First-principles data

[MS2] tetragonal AgAuF₄ [I4/mcm, No. 140], on the lattice of NaAuF4: calculated electronic band gap = 1.1 eV
[PET-OMat-S+D3(BJ) (machine-learned potential)] monoclinic MgO₁₀P₂Ti₂ [P2₁/c, No. 14], +2.25% shear strain between [010] and [100]: strain energy Es = 1.319 meV per atom, tangential stress = 1.610 GPa
[DFT (LDA)] Pb4C3Ge [P-4m2]: DOS within ~0.2 eV of EF = 0.183 states/eV per atom
[CHGNet 0.3.0 (machine-learned potential)] orthorhombic O₃SrTi [Amm2, No. 38]: cell volume per atom = 12 Å³ per atom [observed: O3SrTi (Pm-3m): volume 11.91 Å³/atom (diffraction)]
[DFT-PBE] tetragonal Co₃Fe₄Ni [P4/mmm, No. 123], P4/mmm order with 33% unlike pairs: total magnetic moment per atom = 2.1 Bohr magnetons per atom
[HSE06@PBE] hexagonal AlB₅N₆ [P6̄2m, No. 189], +3% uniaxial strain along [1-100]: calculated electronic band gap = 5.1 eV
[SCAN] TaWMoAsP2 [Cm]: DOS within ~0.4 eV of EF = 0.389 states/eV per atom
[r2SCAN+D4] w-BN [P63mc], +3% uniaxial strain along [11-20] (remark: without LO-TO splitting): highest-frequency Γ mode without LO–TO splitting = 1135 cm⁻¹ [observed: unstrained BN (hexagonal, AA' stacking, P63/mmc): highest zone-centre phonon 1367 cm⁻¹ (infrared spectroscopy)]
[DFT-PBE] cubic Ni₂RuSn [Fm3̄m, No. 225]: theoretical density = 10.11 g/cm^3, mean NN distance = 2.620 Å, length of lattice vector a = 6.050 Å, Sn-site bond length averaged over the 8 nearest neighbours = 2.620 Å
[DFT-PBEsol] rhombohedral InO₆Sc₃ [R3, No. 146], +1% biaxial strain in the (0001) plane: cell volume per atom = 12 Å³ per atom
[PET-MAD-S 1.6 (machine-learned potential)] Pt2Mo-type MoNi₂, +2% biaxial strain in the (001) plane: cell volume per atom = 12 Å³ per atom
[GFN1-xTB (tight binding)] monoclinic CGe₈Si₇ [Cm, No. 8], -0.8% uniaxial strain along [001] (remark: doubtful: the gap is so narrow that the bands may be crossed or inverted): calculated Eg^dir = 0.056 eV
[PET-OMat-S+D3(BJ) (machine-learned potential)] trigonal In₂SSe₂ [P3̄m1, No. 164], +2% biaxial strain in the (0001) plane: cell volume per atom = 25 Å³ per atom
[SCAN] C15 CaPd2 [Fd-3m]: DOS within ~0.2 eV of EF = 0.523 states/eV per atom
[PBE+D3(BJ)] trigonal CGePbS [P3m1, No. 156], -1% biaxial strain in the (0001) plane: cell volume per atom = 20 Å³ per atom
[EAM (force field)] orthorhombic Co₃Fe₂Pt₃ [Pmmm, No. 47]: lowest optical-branch frequency at the BZ center (negative for an imaginary mode) = 87.94 cm⁻¹